* Hf2Zr4GaSb2 (Amm2): PET-MAD-S 1.6 (machine-learned potential) volume 22 A^3/atom
* Cu2ZnSiS4 (Pmn2_1): PBEsol volume 18 A^3/atom; vs expt.: volume = 18.26 Å³/atom (296 K, diffraction)
* LaScZn8Ga4 (C2/m): HSE06 volume 18 A^3/atom
* ordered CsNa0.5Li0.5GeF6 (C2): PBEsol volume 18 A^3/atom
* Rb3NbSe3Te (Cmc2_1): PET-OMAD-S+D3(BJ) (machine-learned potential) volume 34 A^3/atom
* RuOsTe2Se2 (C2): PBEsol volume 20 A^3/atom
* MgHgSi2P4 (I-4): r²SCAN volume 21 A^3/atom
* Ti3Nb2MoSi2 (C2): PET-MAD-S 1.6 (machine-learned potential) volume 15 A^3/atom
* Y3IrCuNiAl3 (P-6): SevenNet-0 (machine-learned potential) volume 19 A^3/atom
* ZrIr2Co (C2/m): r²SCAN volume 15 A^3/atom
* ScPtCuSn (F-43m): LAK volume 18 A^3/atom
* Pd4Te (P-42_1c): PET-OMat-S (machine-learned potential) volume 18 A^3/atom
* YCo2Ge2 (P4/nmm): r2SCAN+rVV10 volume 15 A^3/atom
* Y2Ni3TlGe4 (P-4m2): PBEsol volume 17 A^3/atom
* Sr2NiAgAl4 (Pm): MACE-MPA-0 (machine-learned potential) volume 22 A^3/atom
* ScHf2Al3 (Imma): r²SCAN volume 19 A^3/atom